DFT results

Sn6S5Se (C2/m) was studied in PBEsol, where its volume per atom equals 24.1 Å³/atom.
SnS2 (Fd-3m) was studied in LDA, where its computed lowest direct band-gap energy E_dir equals 1.092 eV. Experiment gives SnS2 (P-3m1) a smallest direct gap of 2.88 eV (optical measurement).